compound	space group	case	method	average volume per atom [Å³/atom]	measured
coloradoite (mercuric telluride)	-	under uniaxial strain of -1.6% in the [110] direction	Stillinger-Weber (force field)	33.5	unstrained HgTe (F-43m): volume = 33.50 Å³/atom (diffraction)
TiVO4	Cmmm	+1% biaxial strain in the (010) plane	DFT (PBEsol)	10.2	-